[BEEF-vdW] rock-salt vanadium(III) nitride: elastic constant C33 = 527 GPa, elastic constant C44 = 120 GPa, elastic constant C66 = 120 GPa [expt.: VN (cubic, Fm-3m): C44 = 132 GPa (epitaxial single-crystal film on MgO(001), 2.6 um thick, SAW velocity directional variation)]
[revPBE+D3] tetragonal CsPb₂Br₅: calculated band gap = 3.12 eV [expt.: optical gap = 3.4 eV (tetragonal layered, single crystal, UV-vis absorption)]
[vdW-DF-cx] Cs2KMnF6 (space group Fm-3m): formation energy = -2.81 eV/atom
[r²SCAN0] cuprostibite (dicopper antimonide): volume = 16.2 Å³/atom [expt.: volume = 16.28 Å³/atom (diffraction)]
[vdW-DF2] ErSi (erbium monosilicide) (space group Cmcm): lattice constant a = 4.308 Å, lattice constant b = 10.599 Å, lattice constant c = 3.872 Å [expt.: a = 4.19, b = 10.35, c = 3.78 Å (diffraction, on the paper's own axes)]
[RPBE] rock-salt strontium monosulfide: TO phonon at Γ = 160 cm⁻¹ [expt.: zone-centre TO phonon = 194 cm⁻¹ (NaCl type)]
[vdW-DF3-opt2] rutile cobalt difluoride (remark: in its own antiferromagnetic order): magnetic moment = 0.00 μB/atom
[GGA-PBEsol] Heusler Co₂TiAl: spin moment of Co = 0.57 μB [expt.: ordered moment = 0.35 μB (for Co)]
[PBE0] Fe₂BP₃O₁₂ (space group P6₃/m): formation energy = -2.23 eV/atom
[r²SCANh] DyNiSb (space group F-43m): formation energy = -1.08 eV/atom
[GGA-PBEsol] VMoO₅ (vanadyl molybdate) (space group P4/n): volume = 13.7 Å³/atom [expt.: volume = 13.30 Å³/atom (diffraction)]
[GLLB-SC] CsCdInTe₃ (space group C2/c), r2SCAN+rVV10 optimized structure: calculated least direct gap = 2.43 eV [expt.: band gap = 1.78 eV (direct)]